When SrV2O6 (strontium metavanadate) in Pnma, orthorhombic is calculated with derived from HSE06, and from the study of self-trapping (r2SCAN, with the carrier's self-interaction removed), with any spin-orbit correction, the calculated energy gap, corrected for any spin-orbit coupling, minus the depth of the self-trapped electron state below the CBM is 3.01 eV.
We ran r2SCAN+U, at the ground state's structure on BaGdCl5 in C2/c, monoclinic and found that its estimated energy separation from the Ce³⁺ 5d state to the conduction band minimum is 0.71 eV.
We ran r2SCAN on interstitial He in Pd7Au5 in C2/m and found that its Eb of one added He atom is -3.03 eV, its relaxation volume of one He interstitial is 9.6 Å³ and its change in total cell magnetisation on addition of one helium atom is 0.00 μ_B.
When RhHf7(P2O7)8 in P1, triclinic is calculated with r2SCAN0 (remark: the magnetic order is undecided), the net spin moment is 0.01 Bohr magnetons per atom.
When CrNi6Cu in P4/mmm, tetragonal is calculated with r2SCAN (remark: the magnetic order is undecided), the maximum local magnetic moment is 2.38 μ_B, the magnetic polarization J is 0.00 T, the abs(P(EF)) is 75 % and the lowest energy among non-FM spin configurations, referenced to FM is 3 meV per magnetic atom.
When the (112) surface of Sr5Sn2Bi in I4/mcm is calculated with r2SCAN, the surface energy is 0.59 J m⁻².
When Cu7GaAl4 in C2/m, monoclinic is calculated with r2SCAN, the B0 is 122 GPa.
We ran r2SCAN+rVV10 on Hf2PSe2 in R-3m and found that its net spin moment is 0.00 Bohr magnetons per atom.
We ran DD-r2SCANH with spin-orbit coupling on AcAlO3 in Pm-3m, cubic and found that its minimum direct energy gap less the fundamental gap with the dielectric-dependent hybrid DD-r²SCANH is 0.00 eV.
When half-Heusler LiMgP is calculated with GW (G0W0 from r2SCAN), the calculated VBM–CBM gap is 2.74 eV. Experiment gives LiMgP (F-43m) a band gap of 2.3 eV (cubic MgAgAs type (C1b, half-Heusler), powder, 300 K, UV-Vis diffuse reflectance).
When stannite Cu2ZnSiS4 in I-42m is calculated with r2SCAN+rVV10, the volume is 17.7 Å³ per atom. When Cu2ZnSiS4 (Pmn21) is measured, the volume is 18.26 Å³/atom (296 K, diffraction).
We ran r2SCAN on Sm2O3 in P-3m1 and found that its Eb (hydrogenic acceptor) is 84.53 meV, its acceptor Bohr radius is 4.4 Å, its shallow-donor binding energy in the hydrogenic effective-mass approximation is 42.29 meV, its aB* of a hydrogen-like donor is 8.5 Å and its static dielectric constant for point-charge screening is 19.7.